Be$_2$PN$_3$ (Cmc2$_1$)
functional: HSE06
computed smallest direct gap: 6.538 eV

1T-Sc$_2$CCl$_2$ (P-3m1)
functional: r2SCAN+D3(BJ)
remark: without LO-TO splitting
highest zone-center phonon frequency: 609 cm⁻¹

SnHfO$_3$ (R-3c)
functional: rSCAN
volume: 13.6 Å³ per atom

Ca$_2$Al$_2$S$_2$Se$_3$ (P-3m1)
functional: r2SCAN+D3(BJ)
lowest optical phonon at the zone centre (negative if imaginary): 40.48 cm⁻¹

Mg3HgO4 (Cmmm)
functional: PBEsol
elastic Debye temperature: 463.2 K

TiNb$_6$Ga (Amm2)
functional: PBEsol
remark: without LO-TO splitting
highest zone-center phonon frequency: 251 cm⁻¹

ordered In0.25Ga0.25Al0.5P (Cm), (001) in-plane biaxial strain of -3%
functional: r2SCAN
volume: 20.9 Å³ per atom

BaZrV$_2$O$_8$ (P-3m1)
functional: PET-OMat-S (machine-learned potential)
shear modulus (Hill average): 27.08 GPa
Young's modulus (Hill average): 71.03 GPa
elastic constant C11: 119.0 GPa
elastic constant C12: 60.48 GPa
elastic constant C13: 34.75 GPa
elastic constant C33: 84.66 GPa

In$_2$GaAl$_2$As$_5$ (I-4m2)
functional: PBEsol
lowest optical phonon at the zone centre (negative if imaginary): 46.23 cm⁻¹

Ta$_3$Ga (P4/mmm)
functional: PET-OMAD-S (machine-learned potential)
remark: without LO-TO splitting
highest zone-center phonon frequency: 198 cm⁻¹

Mg$_3$Ir$_2$PtIn$_3$ (P-62m)
functional: LDA
volume: 17.0 Å³ per atom

HgZn3Se3Te (P3m1)
functional: HISS
volume: 25.5 Å³ per atom

beta-SrCN2 (R-3m)
functional: PET-OMAD-S (machine-learned potential)
remark: without LO-TO splitting
highest zone-center phonon frequency: 2011 cm⁻¹

CdMgSSe (Cm)
functional: HSE06
computed smallest direct gap: 2.642 eV

Pt3IrSi2 (Cm)
functional: PET-OMat-S (machine-learned potential)
bulk modulus: 219 GPa

CaH$_2$CdO$_2$Cl$_2$ (P3m1)
functional: PBEsol
volume: 15.1 Å³ per atom

Hf$_2$CrN$_3$ (Immm)
functional: r2SCAN
remark: without LO-TO splitting
highest zone-center phonon frequency: 648 cm⁻¹

TaNb$_5$AsBi$_5$ (Imm2)
functional: PBEsol
computed band gap: 0.00 eV

Nb$_5$Zn (P-62m), on the lattice of Zr5Zn
functional: HSE06
remark: without LO-TO splitting
highest zone-center phonon frequency: 156 cm⁻¹

Ba$_3$In$_2$As$_2$P$_2$ (C2)
functional: r2SCAN
mean electronic relative permittivity: 8.858
long-wavelength refractive index (mean over directions): 2.976

CrIr3 (Pm-3m), +0.75% biaxial strain in the (110) plane
functional: LAK
net magnetic moment: 0.33 μB per atom

MnCo (P-6m2)
functional: OFR2
volume: 10.0 Å³ per atom

Ti$_2$MoNi (P4/mmm)
functional: r2SCAN
volume: 14.6 Å³ per atom

MgGa$_2$Se$_2$Te$_2$ (C2)
functional: HSE06
computed band gap: 2.37 eV

C$_2$HgN$_2$S$_2$ (C2/m), at 2 GPa
functional: r2SCAN+D3(BJ)
remark: without LO-TO splitting
highest zone-center phonon frequency: 2144 cm⁻¹
experiment: C2HgN2S2 (C2/m) at ambient pressure: highest zone-centre phonon 2112 cm⁻¹ (Raman spectroscopy)

Hf2TlN (P63/mmc)
functional: PET-OMat-S (machine-learned potential)
remark: without LO-TO splitting
highest zone-center phonon frequency: 509 cm⁻¹

LaAu$_2$Zn$_2$ (I4/mmm)
functional: vdW-DF-cx
bulk modulus: 94 GPa

InGa3Al2P6 (P3m1)
functional: OFR2
hole mass (harmonic mean over directions): 0.369 m_e

BrI (Cmcm)
functional: LDA
computed band gap: 0.73 eV

Zn$_3$S$_2$Se (Pmn2$_1$)
functional: HSE06
computed smallest direct gap: 2.758 eV

Sn4S5 (I4/m), +2.4% biaxial strain in the (110) plane, other dimensions held
functional: PET-OMAD-S (machine-learned potential)
remark: without LO-TO splitting
highest zone-center phonon frequency: 195 cm⁻¹

Y$_6$Si$_3$TeS$_2$ (C2/m)
functional: r2SCAN
volume: 24.5 Å³ per atom